tetragonal BaO$_{2}$, (001) surface, t$_{film}$ = 10.1 Å | optB86b-vdW | ionization energy 4.6 eV
alpha-Si$_{3}$N$_{4}$ | PBE0 | calculated widest gap near the Fermi level 6.857 eV | calculated gap between filled and empty levels 6.857 eV; vs experiment: optical gap 5.6 eV (powder, diffuse reflectance edge)
Mo$_{2}$Nb (space group P-3m1, no. 164) | WC | density of states within about 0.2 eV of the Fermi level 0.865 states/eV per atom
PbSiAs$_{2}$ (space group R3m, no. 160) | PBE+D3(BJ) | lattice constant a 3.848 Å | lattice constant c 26.04 Å | density 5.746 g/cm³ | mean distance to the nearest neighbour 2.465 Å | mean spacing of the layers 8.680 Å
Bi2Sb2Se3Te3 (space group Cm), sheet, 2 layers | PBE+D3(BJ) | mean distance to the nearest neighbour 2.934 Å | height between the outermost atoms 17.16 Å | mean spacing of the layers 9.814 Å
YPtSb (space group F-43m) | HSE06@PBE | calculated widest gap near the Fermi level 0.754 eV | calculated gap between filled and empty levels 0.754 eV; vs experiment: band gap 0.16 eV (high-temperature resistivity)
ordered CoGe$_{0.25}$Si$_{0.75}$ (space group R3, no. 146), neutral silicon-site vacancy, 32-atom supercell, referenced to the pure elements | DFT-r2SCAN | formation energy 1.9 eV
TaK$_{3}$O$_{8}$ (space group I-42m, no. 121), neutral potassium-site vacancy (4-fold site), 24-atom supercell, referenced to the pure elements | DFT-r2SCAN | formation energy 4.6 eV
In2Ga3AlAs6 (space group Pm), neutral Al-on-In antisite (site 1 of 2), 24-atom cell, from the pure elements | MACE-MPA-0 (machine-learned potential) | formation energy -0.5 eV
Hf2ZrS2Se4 (space group Cm), Cl substituting for Se (site 4 of 4), 1 in 12 | SevenNet-0+D3(BJ) (machine-learned potential) | substitution energy -1.0 eV
Ni3Sn2S2 (space group R-3m) | SevenNet-0 (machine-learned potential) | formation energy -0.4 eV per atom
GeSi$_{5}$ (space group I-4m2, no. 119), (100) surface, H-passivated thin film, t = 5.8 Å | HSE06@PBE | ionization energy 5.2 eV